Simulation summary

Crystal  Symmetry  Method  N(E) within ~0.2 eV of E$_F$ [states/eV per atom]  Average electron speed at the Fermi level [10⁵ m/s]  Spin polarization near E$_F$ [%]  Maximum site-projected spin moment [Bohr magnetons]  experimental value
Co  No. 225  DFT-LDA  1.178  3.647  -64.48  1.586  Co (cubic close-packed (fcc), nanocrystalline, Fm-3m): ordered moment = 1.8 μB (film, 21.6 nm, for Co, 300 K, SQUID magnetometry)